First-principles data

K2MnPI (Ima2, no. 46), without spin polarization; r2SCAN (remark: doubtful: it includes the strain energy of another functional's geometry); ΔE vs. FM start: 2441 meV per Mn atom
CaZnSeTe (R3m, no. 160), at p = 3 GPa; PBEsol; cell parameter a: 4.031 Å; cell parameter along the c axis: 19.81 Å; volumetric mass density: 5.575 g cm⁻³; average nearest-neighbour interatomic distance: 2.770 Å; shortest Zn–neighbor distance in the first coordination shell: 2.737 Å; longest center-to-vertex distance in the Zn coordination polyhedron: 2.755 Å
ordered Al0.75Ga0.25P (P-43m, no. 215); HSE06@PBE; calculated direct band gap: 2.358 eV
w-BN (P63mc), +3% biaxial strain in the (0001) plane; PET-MAD-S 1.6 (machine-learned potential); cell volume per atom: 6.2 Å^3/atom; vs experiment: unstrained BN (F-43m): volume = 5.91 Å³/atom (diffraction)
KCuH2O2 (C2), at 2.5 GPa; PBE+D3(BJ) (remark: doubtful); hole effective mass (harmonic mean over directions): 4.851 m₀
MoTe2, two-dimensional crystal, uniaxial strain of -1.6% in the sheet plane, transverse to the shortest primitive vector; Stillinger-Weber (force field); elastic strain energy: 2.402 meV/atom; σ2D (uniaxial, tensile positive): -1.304 N/m
KCoO2 (Cmme, no. 67), biaxial ε∥ = +1%, (110) plane; PBEsol; largest local magnetic moment (spin contribution): 2.535 Bohr magnetons; elastic strain energy: 1.069 meV/atom; mean biaxial stress (tension positive): 1.439 GPa
In4Se3S (P3m1), -0.75% biaxial strain in the (0001) plane; PBE+D3(BJ); average electron effective mass: 0.10 m₀
MgSc2V2Cd (Cmmm), +0.8% biaxial strain in the (001) plane; PBE; cell volume per atom: 19.6 Å^3/atom
rutile SnO2 (P42/mnm, no. 136); PBE; VRH shear modulus G: 79.34 GPa; polycrystalline Young's modulus (Hill): 203.1 GPa; C11: 186.4 GPa; C12: 128.3 GPa; C13: 110.2 GPa; vs experiment: shear modulus = 101.7 GPa, Young's modulus = 262 GPa (single crystal, Voigt-Reuss-Hill average of ultrasonic elastic constants), C11 = 261.7 GPa (cassiterite (rutile structure), 298 K), C12 = 177.2 GPa (single crystal), C13 = 156 GPa (single crystal, ultrasonic pulse superposition)
MgCdSnO3 (P3m1, no. 156); PW91 (remark: doubtful: the gap is so narrow that the bands may be inverted); average electron effective mass: 0.35 m₀
Cd4HgZnSe6 (Cm, no. 8), at p = 4 GPa; HSE06@PBE; calculated direct band gap: 1.181 eV
stannite Cu2MnSnS4 (I-42m, no. 121); PBE; D(E) averaged from about 0.2 eV below to about 0.2 eV above EF: 0.116 states/eV per atom; spin polarization P close to the Fermi level: 18.26 %; largest local magnetic moment (spin contribution): 4.114 Bohr magnetons; vs experiment: ordered moment = 4.28 μB (for Mn, at 2 K, by neutron diffraction, on a single crystal)
delta-MoN (P63mc, no. 186), biaxial ε∥ = -1%, (0001) plane; LDA; cell volume per atom: 9.6 Å^3/atom; vs experiment: unstrained MoN (P63mc): volume = 10.01 Å³/atom (diffraction)
BaAu2 (P6/mmm); PBEsol (remark: without LO-TO splitting); highest-frequency Γ mode without LO–TO splitting: 110 cm^-1
Hf2ZrMoC4 (C2/m, no. 12); r2SCAN; D(E) averaged from about 0.2 eV below to about 0.2 eV above EF: 0.342 states/eV per atom
face-centered cubic Tl, shear strain of +4.5% between the [001] and [110] directions; MACE-MPA-0 (machine-learned potential); elastic strain energy: 1.552 meV/atom; shearing stress: 0.354 GPa
Ag2Cu3NiSn2 (Amm2, no. 38); CHGNet 0.3.0 (machine-learned potential); cell volume per atom: 16.1 Å^3/atom
zircon GdVO4, under biaxial strain of +2% in the (110) plane, other dimensions fixed; PBE; hole effective mass (harmonic mean over directions): 4.764 m₀; largest local magnetic moment (spin contribution): 6.780 Bohr magnetons; elastic strain energy: 8.987 meV/atom; mean biaxial stress (tension positive): 5.309 GPa
GdFe2Ga9 (P6/mmm); PBE+U; cell volume per atom: 17.1 Å^3/atom
ordered Ge0.5Sn0.5Se2, two-dimensional crystal, +0.8% in-plane biaxial strain; LDA; softest optical mode frequency at q = 0 (negative if unstable): 64.24 cm^-1
CdSnO2 (P4mm), at 1 GPa; rev-vdW-DF2; hole effective mass (harmonic mean over directions): 0.664 m₀
HfVSe4, two-dimensional crystal; PBE; total magnetic moment per atom: 0.19 μ_B/atom
Mn2V8CGe6 (P-31m); PBE; cell parameter a: 7.259 Å; cell parameter along the c axis: 4.850 Å
B4Al4NP7 (Cm); PBE (remark: doubtful: the result may have an error that comes from the set-up or the analysis); average distance from the B site to its first coordination shell: 1.993 Å
HfSSe (Pm, no. 6), biaxial ε∥ = -1%, (001) plane; MACE-MPA-0+D3(BJ) (machine-learned potential); elastic strain energy: 2.204 meV/atom; mean biaxial stress (tension positive): -1.594 GPa
PdPtSbI (P3m1, no. 156); SevenNet-0 (machine-learned potential); cell volume per atom: 22.9 Å^3/atom
YNi4Al8 (I4/mmm, no. 139); PBE; volumetric mass density: 4.751 g cm⁻³; average nearest-neighbour interatomic distance: 2.581 Å; cell parameter a: 8.598 Å; cell parameter along the c axis: 5.101 Å; mean distance d_avg of the 10 nearest atoms from the Ni site: 2.565 Å
ordered Ge0.5Si2.5N4 (I-4, no. 82), under biaxial strain of +1.6% in the (001) plane, other dimensions fixed; HSE06@PBE; calculated direct band gap: 5.112 eV
Lu2PtCoC2 (Pmmm, no. 47); MACE-MPA-0 (machine-learned potential) (remark: without LO-TO splitting); highest-frequency Γ mode without LO–TO splitting: 950 cm^-1
In2Te3, sheet, +2.25% biaxial strain in its plane; r2SCAN+D3(BJ) (remark: doubtful); D(E) averaged from about 0.2 eV below to about 0.2 eV above EF: 0.267 states/eV per atom
AlAs (P63/mmc, no. 194); LDA (remark: doubtful: it relaxed to a cell whose proportions differ from the given one's by over 8%); average Fermi velocity: 5.580 10⁵ m/s